[r2SCAN+SOC] BaCa₈Sr₄ in C2/m, #12, (110) surface plane, 15.5 Å slab (remark: doubtful: it includes the strain energy of another functional's geometry): surface energy = 0.51 J/m2
[HISS] AuCoHf₂ in P2₁/m, #11, (001) surface plane, 12.2 Å slab: density of states within about 0.2 eV of the Fermi energy = 0.471 states/eV per atom
[PBEsol] AlAs₈In₇ in R3m, #160, neutral As-site vacancy (V_As) (site 4 of 8), 48-atom supercell (remark: doubtful: the moment doesn't fit the electron count, so bands are partly filled on this k-mesh): net magnetic moment of the simulation cell (spin only) = 0.623 μ_B, largest single-site spin moment (m_max) = 0.052 μ_B
[r2SCAN] HfN₃NbTi in P3m1, #156, C atom occupying a N lattice site (C_N) (next to 3 Hf and 3 Nb), site fraction 1/27 (remark: doubtful: the result may have an error that comes from the set-up or the analysis): density of states within about 0.4 eV of the Fermi energy = 0.359 states/eV per atom
[PBEsol] As₄Ga₄InN in R3m, #160: lowest zone-centre optic mode frequency (negative when imaginary) = 39.11 1/cm
[BLYP] Ir3Rh in I4/mmm, (100) surface, 7.6 Å film (remark: doubtful: it includes the strain energy of another functional's geometry): surface energy = 2.29 J/m2
[r2SCAN-L] Rh₆Si₄Y in P6̄m2, #187, neutral Rh-site vacancy (V_Rh) (4-fold site), 33-atom supercell: density of states within about 0.4 eV of the Fermi energy = 0.377 states/eV per atom
[r2SCAN] Co₂Fe₇ in P3̄m1, #164: average volume per atom = 11.5 Å^3/atom
[r2SCAN] RbKBa4Bi2O10 in C2/m: formation energy per atom = -2.05 eV atom⁻¹
[HLE17] melilite-type Be₂Nd₂O₇Si: net magnetic moment μ = 0.50 μB per atom [measured: saturation moment per atom = 0.2033 μB (2 K, field-saturated magnetisation at 12 T)]
[SCAN+rVV10] triclinic La₂O₉W₂, Eu atom occupying a La lattice site (Eu_La) (site 1 of 2), site fraction 1/4: net magnetic moment of the simulation cell (spin only) = 6 μ_B, largest single-site spin moment (m_max) = 6.043 μ_B
[MS-PBEl] AuNa₂Rb₃Sb₂ in R3̄m, #166, (112̄0) surface plane, 11.5 Å slab (remark: doubtful: it includes the strain energy of another functional's geometry): surface energy = 0.27 J/m2